First-principles data

| formula | symmetry | case | experiment | theory | remark | result |
|---|---|---|---|---|---|---|
| monoclinic O2 Ru1 | C2/m | Cl substituting for O (site 1 of 3), substituted fraction x = 1/24 | - | DFT (r2SCAN) | - | lattice parameter a 14.45 angstrom; b lattice parameter 3.033 angstrom; cell length c 4.657 angstrom; average bond length at the dopant site (3 nearest neighbors) 2.305 angstrom; relative change in mean atomic volume 2.149 % |
| In6GaAs7 | Cm | P substituting for As (site 3 of 7), 1 in 21 | - | r2SCAN+SOC | - | substitution energy 0.04 eV |
| La2SbTe3 | P4/nmm | (100) surface, 8.8 Å film | - | DFT-PBEsol | - | electron affinity 4.28 eV |
| monoclinic Mg2 Sr1 Zn9 | C2/m | neutral Zn vacancy defect (site 1 of 3), vs. pure elements, 36 atoms/cell | - | DFT (r2SCAN) | - | defect formation enthalpy ΔHf 0.55 eV |
| orthorhombic B2 Cr5 P1 | Fmmm | Mo substituting for Cr (9-fold site), substituted fraction x = 1/20 | - | rSCAN | doubtful: it includes the strain energy of another functional's geometry | substitution energy -0.02 eV |
| TaMoSi2C4 | P3m1 | (11-20) surface, 7.8 Å film | - | hybrid DFT (HSE06) | - | calculated bandgap energy 0.00 eV |
| rhombohedral B6 Ce5 Fe2 | R3̄m | - | - | DFT (r2SCAN) | doubtful: this method may have relaxed the cell to another structure than the given one | electronic density of states near the Fermi level (within about 0.4 eV) 0.987 states/eV per atom |
| Nb2Mo2WAl | Cm | - | - | hybrid DFT (HSE06) | - | heat of formation -0.08 eV/atom |
| CaCuIn | P31m | neutral Cu-on-In antisite, 27-atom cell | - | DFT (r2SCAN) | - | electronic density of states near the Fermi level (within about 0.4 eV) 0.522 states/eV per atom |
| tetragonal Au3 Cu2(110) slab | I4/mmm | d_slab = 8.0 Å | - | hybrid DFT (HSE06) | - | electronic density of states near the Fermi level (within about 0.2 eV) 0.246 states/eV per atom |
| tetragonal N3 Zr4(100) slab | I4/mmm | d_slab = 9.1 Å | - | HSEsol | - | calculated bandgap energy 0.00 eV |
| Ca1 Ga3 Zn1 | - | (100) slab, ~8 Å thick | - | DFT (r2SCAN) | doubtful | electronic density of states near the Fermi level (within about 0.2 eV) 0.409 states/eV per atom |
| orthorhombic ordered Hg₀.₆Zn₀.₄Te(100) slab | Imm2 | d_slab = 8.9 Å | - | hybrid DFT (HSE06) | - | calculated lowest direct bandgap 1.682 eV |
| orthorhombic B3 Si1 | Imma | - | a = 8.392, b = 12.568, c = 6.213 Å (single crystal, 295 K, single-crystal X-ray diffraction, on the paper's own axes) | hybrid DFT (HSE06) | - | lattice parameter a 8.340 angstrom; b lattice parameter 12.53 angstrom; cell length c 6.196 angstrom |
| tetragonal Ge1 Pd1 Pt1 | P4/nmm | neutral O interstitial defect, 24-atom simulation cell | - | hybrid DFT (HSE06) | - | electronic density of states near the Fermi level (within about 0.4 eV) 0.164 states/eV per atom |
| monoclinic Hf1 Se2 Te4 Zr2 | Cm | - | - | HSE06+D3(BJ) | doubtful: it includes the strain energy of another functional's geometry | heat of formation -1.17 eV/atom |
| orthorhombic Al1 As3 In5 Sb3 | Amm2 | - | - | DFT-PBEsol | - | lattice parameter a 17.32 angstrom; b lattice parameter 5.727 angstrom; cell length c 5.909 angstrom |
| monoclinic Nb3 Ti7(010) slab | C2/m | d_slab = 9.2 Å | - | HSEsol | doubtful: it includes the strain energy of another functional's geometry | E_surf 2.17 J m-2 |
| tetragonal O4 Si1 Zr1 | I4₁/amd | W substituting for Zr, substituted fraction x = 1/8 | - | r2SCAN+rVV10 | doubtful: the run may have ended in a false, metastable or unconverged electronic or spin state | calculated E_gap (HOMO-LUMO) 0.000 eV |
| Y3PSe2 | - | (10-10) film, about 14 Å thick ({211} on the underlying cubic axes), with In for the outermost Y | - | DFT-PBEsol | - | electronic density of states near the Fermi level (within about 0.2 eV) 0.222 states/eV per atom |
| Zn2SiO4 | R-3 | Mg substituting for Zn (site 1 of 2), 1 in 12 | undoped Zn2SiO4 (willemite, R-3): band gap 5.4 eV | hybrid DFT (HSE06) | - | calculated widest DOS gap near the Fermi level EF 4.870 eV; calculated E_gap (HOMO-LUMO) 4.870 eV |
| NaSr2Ta3O9 | P-3m1 | neutral O vacancy (5-fold site), 30-atom cell | - | HSEsol | - | electronic density of states near the Fermi level (within about 0.4 eV) 0.236 states/eV per atom |
| SnAu | Pm-3m | (110) surface, 12.3 Å film | - | PBEsol+D3(BJ) | doubtful: it includes the strain energy of another functional's geometry | E_surf 1.12 J m-2 |
| rock-salt TiC | Fm-3m | Gd substituting for Ti, 1 in 16 | - | DFT (r2SCAN) | - | substitution energy 3.98 eV |